DFT results

Calculations on cubic palladium (Fm-3m, cubic) (+1.6% strain applied along the [111] axis) with r2SCAN-L yield a V/N of 15 Å3/atom. When unstrained Pd (Fm-3m) is measured, the volume is 14.75 Å³/atom (diffraction).

Calculations on ScNi2In (Immm) with GGA-PBEsol yield a V/N of 15 Å3/atom.